Q: What does r2SCAN+D3(BJ) give for NbVO5 [P4/nmm]?
A: The enthalpy of formation is -2.55 eV per atom.

Task: estimate the PBEsol result for Cu2PtMn [I4/mmm] (under uniaxial strain of +4.5% in the [110] direction, other dimensions fixed).
Answer: computed E_gap 0.00 eV

Q: What does r2SCAN give for GaRuGe [F-43m] (remark: without LO-TO splitting)?
A: The ω_max(Γ) is 182 cm-1.

Q: What does PBEsol give for MgFr2Te2 [Ibam]?
A: The bulk modulus is 16 GPa.

Task: estimate the PBEsol result for SrSWO6 [P3].
Answer: volume per atom 14.3 A^3/atom

Q: What does PET-OMat-S+D3(BJ) (machine-learned potential) give for HfZnN2 [P3m1] (pressure: 20 GPa)?
A: The volume per atom is 11.0 A^3/atom.

Task: estimate the LDA result for CsCl-type PdLi (biaxial ε∥ = +2%, (111) plane).
Answer: volume per atom 12.5 A^3/atom
As measured, unstrained PdLi (Pm-3m) has a volume of 13.31 Å³/atom (diffraction).

Task: estimate the SevenNet-l3i5 (machine-learned potential) result for Bi3Al3KCs2H3 [R3].
Answer: enthalpy of formation -0.28 eV per atom

Task: estimate the PET-OMat-S (machine-learned potential) result for InCsBr2 [C2/c] (remark: doubtful: it relaxed to a cell whose proportions differ from the given one's by over 8%).
Answer: bulk modulus 7 GPa

Task: estimate the HSE06 result for V5Pt3 [P-4m2].
Answer: DOS within ~0.2 eV of EF 0.589 states/eV per atom

Task: estimate the QSGW result for RbRhTe2 [P-3m1].
Answer: computed E_gap 1.28 eV

Q: What does HSE06 give for IrBa2O4 [I4/mmm]?
A: The computed E_gap is 0.00 eV.
Measurements on IrBa2O4 (I4/mmm) find a band gap of 0.11 eV (film, 295 K, optical absorption edge).